First-principles data

Within r²SCAN, BaOsPtO6 (P-31c) is found to have a V/N of 15.3 Å3/atom.
Within rMS-RPBEl, Co2BaSi (P63/mmc, no. 194) (under biaxial strain of -3.6% in the (0001) plane) is found to have a total magnetic moment per atom of 0.55 μ_B/atom.
Y4AsP2Sb (Cmmm, no. 65) was studied in MACE-MPA-0 (machine-learned potential), where its V/N equals 25.1 Å3/atom.
Within HSE06, BeRbAs (P63/mmc, no. 194) (in the RbBeP lattice) is found to have a bulk modulus B_0 of 58 GPa.
PtN2 (Pa-3) (+1.5% uniaxial strain along [001], other dimensions held) was studied in r²SCAN, where its CBM effective mass equals 0.53 m₀.
Within r²SCAN, TaHfSi3C5 (Cm, no. 8) is found to have a V/N of 12.1 Å3/atom.
Within MACE-MPA-0 (machine-learned potential), SnZnMg2Se4 (Pmm2, no. 25) is found to have a V/N of 22.8 Å3/atom.
Sn9Si7 (P3m1, no. 156) (+1.5% biaxial strain in (0001), no Poisson relaxation) was studied in TASK, where its DOS near E_F (about ±0.4 eV) equals 0.092 states/eV per atom.
wurtzite BP (P63mc, no. 186) (under +4.5% shear between [1-100] and [11-20]) was studied in HSE06, where its calculated lowest direct band-gap energy E_dir equals 3.017 eV, its m_h* (harmonic average over directions) equals 0.338 m₀, its energy relative to the unstrained structure equals 13.67 meV atom⁻¹ and its shear stress σ_s equals 8.437 GPa. When BP (F-43m) is measured, the smallest direct gap is 4.25 eV (film, photo- and electroreflectance).
Fe4CrV3Ta4 (P2/m, no. 10) was studied in PBEsol, where its DOS near E_F (about ±0.4 eV) equals 1.230 states/eV per atom, its Hill-averaged shear modulus G_H equals 91.58 GPa, its Hill Young's modulus E_H equals 245.3 GPa, its Poisson's ratio (Voigt–Reuss–Hill average) equals 0.339, its longitudinal acoustic velocity (polycrystalline average) equals 5.595 km/s and its isotropic aggregate V_S equals 2.760 km/s.
Sr4In2Cu6Sn3Ge5 (Fmm2) was studied in r2SCAN+SOC, where its DOS near E_F (about ±0.4 eV) equals 0.275 states/eV per atom.
Mo2HfSe2Te4 (P3m1, no. 156) was studied in rVV10, where its lattice constant a equals 3.635 Å, its c-axis length equals 21.13 Å, its density ρ equals 7.132 g/cm3 and its average nearest-neighbor distance equals 2.749 Å.
NiZnN (P4/mmm, no. 123) was studied in vdW-DF3-opt1, where its Fermi velocity averaged over the Fermi surface equals 2.915 10⁵ m/s, its Hill-averaged shear modulus G_H equals 42.57 GPa, its Hill Young's modulus E_H equals 117.6 GPa, its C11 equals 192.4 GPa, its C12 equals 109.8 GPa and its C13 equals 116.0 GPa.
Within HSE12s, AlZn4Hf5 (P4/mmm, no. 123) is found to have a DOS near E_F (about ±0.2 eV) of 0.341 states/eV per atom.
Within PBEsol, Mn5Ni6Al (Immm) is found to have a V/N of 11.7 Å3/atom.
Within HSE06, WMg3N4 (C2/m, no. 12) (under biaxial strain of +0.5% in the (001) plane) is found to have a calculated lowest direct band-gap energy E_dir of 3.775 eV, a m_h* (harmonic average over directions) of 0.803 m₀, an energy relative to the unstrained structure of 0.169 meV atom⁻¹ and an average in-plane stress (tensile positive) of 0.577 GPa.
Within WC, Ba2CaN2 (I4/mmm) (remark: doubtful: it includes the strain energy of another functional's geometry) is found to have a formation energy per atom of -0.33 eV per atom.
Ga3Ag2Y2 (C2/m, no. 12) was studied in PET-OMat-S (machine-learned potential), where its V/N equals 20.6 Å3/atom.
NbLi3S2Se2 (Cmm2, no. 35) was studied in PBEsol, where its density ρ equals 2.456 g/cm3, its average nearest-neighbor distance equals 2.379 Å, its lattice constant a equals 8.417 Å, its lattice constant b equals 8.838 Å, its c-axis length equals 6.105 Å and its avg. NN distance at the Li site (4 neighbors) equals 2.558 Å.
Ga2In3N5 (I-4m2, no. 119) was studied in MACE-MPA-0 (machine-learned potential), where its Hill-averaged shear modulus G_H equals 56.82 GPa, its Hill Young's modulus E_H equals 147.6 GPa, its C11 equals 217.2 GPa, its C12 equals 46.38 GPa, its C13 equals 100.4 GPa and its C33 equals 171.5 GPa.
Within r²SCAN, MgCu2Cl6 (C2/m) is found to have a maximum site-projected spin moment of 0.602 μB.
Within HSE06, BaGeBr6 (Fm-3m, no. 225) is found to have a calculated E_g of 1.80 eV.
SnTi2NbS8 (P3m1, no. 156) was studied in LDA, where its DOS near E_F (about ±0.4 eV) equals 0.334 states/eV per atom.
Al12Rh3Ir (Imm2, no. 44) was studied in LDA, where its DOS near E_F (about ±0.4 eV) equals 0.222 states/eV per atom.
Within EAM (force field), Fe3PdPtNi7 (Pmmm) (remark: without LO-TO splitting) is found to have a highest Γ-point phonon frequency of 303 cm-1.
Within PBEsol, MoTi (Fd-3m, no. 227) is found to have a bulk modulus B_0 of 189 GPa.
Within WC, Mg4PbS3Se2 (I4mm, no. 107) is found to have a CBM effective mass of 0.37 m₀.
BiSnAu2 (P-6m2, no. 187) (ordering with P-6m2 symmetry, 100% of pairs unlike) was studied in PBEsol, where its DOS near E_F (about ±0.4 eV) equals 0.403 states/eV per atom and its ΔE relative to the P3m1 configuration equals 2.189 meV atom⁻¹.
C6H2B2Cl2O4 (P-1, no. 2) (external pressure of 2 GPa) was studied in LDA (remark: doubtful), where its m_h* (harmonic average over directions) equals 1.584 m₀.
HgTlSbBr6 (P312, no. 149) was studied in HSE06, where its CBM effective mass equals 1.13 m₀.
Within PBEsol, Sc3AlSe3S3 (R3) is found to have a CBM effective mass of 0.84 m₀.
GaBN2 (P3m1, no. 156) (under biaxial strain of -1% in the (0001) plane) was studied in PBEsol (remark: without LO-TO splitting), where its highest Γ-point phonon frequency equals 1055 cm-1.